DFT results

1. Sc4GeTe4 (space group C2/m), (110) surface, 3.8 Å film: DFT-LDA conduction band minimum below the vacuum level 4.55 eV
2. tetragonal CuIn4AlSe8 (space group #111), point defect S_Se (next to 1 Cu and 2 In), substitution level 1/16: HSE06 hybrid DFT theoretical widest band gap in the vicinity of the Fermi level 1.284 eV, theoretical electronic gap between occupied and empty levels 1.284 eV
3. kusachiite (Bi2CuO4), point defect Se_O, substitution level 1/16: r2SCAN meta-GGA (remark: not the ground state) net spin magnetisation per cell 4 Bohr magnetons, largest on-site spin moment 0.633 Bohr magnetons
4. monoclinic CsTlTeSe2 (space group #12), (001)-oriented surface, 9.0 Å thick: MACE-MPA-0+D3(BJ) (machine-learned potential) surface energy σ 0.20 J/m^2
5. orthorhombic HfSe5 (space group #63), nanosheet, 2 ML: r²SCAN+D3(BJ) (remark: doubtful) cleaving energy 0.28 J/m^2
6. monoclinic In5CPN3 (space group #8): DFT (PBEsol) (remark: doubtful: the cells may differ in a second way, such as a distortion that only some of them made, so their differences needn't come from the stated change) volumetric mass density 7.213 g/cm^3
7. trigonal Hf3TiSSe7 (space group #156): EV93 theoretical electronic gap between occupied and empty levels 0.171 eV
8. cubic NiSeS (space group #198), (001)-oriented surface, 11.3 Å thick: HISS (remark: doubtful: it includes the strain energy of another functional's geometry) surface energy σ -0.60 J/m^2
9. Nb3NiSe6 (space group P6322), Ga substituting for Ni, 1 in 4: DFT (PBEsol) (remark: not the ground state) substitutional energy -0.15 eV
10. tetragonal Li2HgSiSe4 (space group #121), (100)-oriented surface, 8.6 Å thick: DFT (PBEsol) surface energy σ 0.49 J/m^2
11. chalcopyrite CdSiP2, (110)-oriented surface, 18.0 Å thick: r2SCAN meta-GGA surface energy σ 0.81 J/m^2
12. W6Mo (space group Fmmm), (100) surface, 7.9 Å film: HSE06 hybrid DFT DOS near E_F (about ±0.2 eV) 0.639 states/eV per atom
13. rhombohedral Na2YAgI6 (space group #146), neutral point defect O_i, 30 atoms/cell: r2SCAN meta-GGA largest displacement of a host atom 1.025 angstrom
14. hexagonal CsCdBr3, neutral point defect V_Cd, 30 atoms/cell: PBE0-1/3 theoretical widest band gap in the vicinity of the Fermi level 4.245 eV, net spin magnetisation per cell 2 Bohr magnetons, largest on-site spin moment 0.189 Bohr magnetons [experiment: undoped CsCdBr3 (P63/mmc): optical gap 4.1 eV (experimental value quoted from earlier work)]
15. monoclinic ordered Cs0.6Rb0.4I (space group #12), (100)-oriented surface, 22.9 Å thick: HISS conduction band minimum below the vacuum level 1.64 eV
16. RhSbS3 (space group P21/m): mTASK (remark: doubtful: the gap is so narrow that the bands may be inverted) average electron effective mass 0.65 m₀